DFT (PBEsol) gives rhombohedral B2NP (space group R3m) (remark: doubtful: the gap is so narrow that the bands may be crossed or inverted) a calculated bandgap of 0.0 eV. DFT (PBEsol) predicts that rock-salt germanium(II) telluride has an atomic volume of 26 Å³ per atom. In experiments on it, the volume is 26.81 Å³/atom (diffraction).